First-principles data

Crystal; Space group; System; Theory; Remark; Result; experimental value
tetragonal BeCu2SiS4; I-42m, tetragonal; +3% biaxial strain in the (100) plane, other dimensions held; r2SCAN; -; "strain energy per atom 18.09 meV/atom; mean in-plane stress σ∥ (positive = tensile) 5.432 GPa"; -
rhombohedral BaTiO3; R3m, rhombohedral; +1.5% uniaxial strain along [11-20]; rigid-ion Morse (force field); doubtful; average volume per atom 13 A^3/atom; unstrained BaTiO3 (R3m): volume = 12.84 Å³/atom (diffraction)
L12 TiCo3; Pm-3m; -; r2SCAN; doubtful; "a 3.586 Å; density 8.089 g/cm3; average nearest-neighbor distance 2.536 Å; d_min(Ti–first shell) 2.536 Å; distance from titanium to the furthest atom in its first coordination sphere 2.536 Å"; a = 3.613 Å (cubic)
monoclinic AuSbS2; Pm, monoclinic; -; BEEF-vdW; -; average volume per atom 31 A^3/atom; -